Simulation summary

PET-OMAD-S (machine-learned potential) gives Mg<sub>2</sub>Cd<sub>2</sub>S<sub>3</sub>Se (Cmmm) (-2% biaxial strain in the (010) plane) (remark: without LO-TO splitting) a highest phonon wavenumber at q = 0 (without LO–TO splitting) of 309 cm^-1. MACE-MPA-0 (machine-learned potential) predicts that Sc<sub>2</sub>InN<sub>3</sub> (scandium indium nitride) (P4/mmm) (+1.5% uniaxial strain along [001]) (remark: without LO-TO splitting) has a highest phonon wavenumber at q = 0 (without LO–TO splitting) of 555 cm^-1. PBE predicts that HfZr<sub>2</sub>TiO<sub>8</sub> (hafnium zirconium titanium oxide) (Cmmm) (-2% biaxial strain in the (001) plane) (remark: without LO-TO splitting) has a highest phonon wavenumber at q = 0 (without LO–TO splitting) of 801 cm^-1. PET-OMat-S (machine-learned potential) gives Y<sub>3</sub>Hf<sub>3</sub>CoHg<sub>2</sub> intermetallic (Amm2) (remark: without LO-TO splitting) a highest phonon wavenumber at q = 0 (without LO–TO splitting) of 210 cm^-1. PBE gives La2MoO6 (R-3) (remark: without LO-TO splitting) a highest phonon wavenumber at q = 0 (without LO–TO splitting) of 783 cm^-1. PBE predicts that a 2D form of indium monosulfide (InS) (-1.5% uniaxial strain in its plane, at right angles to a shortest lattice vector) (remark: without LO-TO splitting) has a highest phonon wavenumber at q = 0 (without LO–TO splitting) of 282 cm^-1. rigid-ion Morse (force field) gives magnesium aluminate (MgAl<sub>2</sub>O<sub>4</sub>) (Imma) (+2.4% biaxial strain in the (010) plane) (remark: without LO-TO splitting) a highest phonon wavenumber at q = 0 (without LO–TO splitting) of 846 cm^-1. Experimentally, unstrained MgAl2O4 (cubic spinel, Fd-3m) has a highest zone-centre phonon of 768 cm⁻¹ (single crystal, confocal Raman). rVV10 predicts that Ag2ClI (Amm2) (remark: without LO-TO splitting) has a highest phonon wavenumber at q = 0 (without LO–TO splitting) of 141 cm^-1.